Simulation summary

Crystal & Space group & Case & Functional & Remark & Volume [Å³/atom] & lab value \\
\hline
orthorhombic lead sulphide & Cmcm & at 4 GPa & DFT-LDA & - & 22.6 & PbS (Fm-3m) at ambient pressure: volume 25.86 Å³/atom (120 K, diffraction) \\
Co4P6N12O & I-43m & - & BEEF-vdW & not the ground state & 11.4 & - \\
triclinic MgGa2SSe3 & P1 & -1% uniaxial strain along [001] & PET-OMAD-S (machine-learned potential) & - & 24.0 & - \\
monoclinic MgSbTe2Br & C2/m & - & DFT (PBEsol) & - & 30.6 & - \\
orthorhombic Zr2PdSi2 & Immm & at 3 GPa & r2SCAN meta-GGA & - & 16.7 & - \\
monoclinic HAlSeO5 & C2/c & - & MACE-MPA-0 (machine-learned potential) & - & 11.3 & - \\
cubic stannic sulfide & Fd-3m & - & r2SCAN meta-GGA & - & 23.6 & - \\
tetragonal CoCu3Ni4 & P4/mmm & - & r2SCAN meta-GGA & - & 10.9 & - \\
cubic indium pyrosilicate & Fd-3m & - & r2SCAN meta-GGA & - & 9.6 & In2Si2O7 (C2/m): volume 11.89 Å³/atom (300 K, diffraction) \\
delafossite PdCoO2 & R-3m & +1% uniaxial strain along [0001] & r2SCAN meta-GGA & - & 10.3 & - \\
orthorhombic SnPbTi2O6 & Amm2 & - & r2SCAN meta-GGA & - & 12.7 & - \\
orthorhombic Pb4SSe2Te & F222 & - & DFT-LDA & - & 28.4 & - \\
Co4PtAl5 & P4/mmm & +0.8% biaxial strain in the (001) plane & r2SCAN meta-GGA & - & 12.0 & - \\
orthorhombic LaY2O4 & Cmcm & -0.75% biaxial strain in the (001) plane & HSE06 hybrid DFT & - & 14.6 & - \\
orthorhombic GeSiC2 & Pmm2 & - & DFT-LDA & - & 11.4 & - \\
tetragonal plutonium antimonide & P4/mmm & - & HSE06 hybrid DFT & doubtful: it relaxed to a cell whose proportions differ from the given one's by over 8% & 27.7 & PuSb (Fm-3m): volume 30.15 Å³/atom (diffraction) \\